At the PBEsol level, Cr2SbCl (space group No. 166) shows an atomic volume of 20.1 Å³/atom.

At the MEAM (force field) level, CuNi (space group No. 221) shows an atomic volume of 11.3 Å³/atom.

According to PBE, NbC (space group F-43m) (-0.75% uniaxial strain along [111]) has an atomic volume of 14.0 Å³/atom. Experiment gives unstrained NbC (Fm-3m) a volume of 11.16 Å³/atom (diffraction).

According to PBE, HfN (space group No. 194) has an atomic volume of 11.7 Å³/atom. Experiment gives HfN (Fm-3m) a volume of 11.53 Å³/atom (diffraction).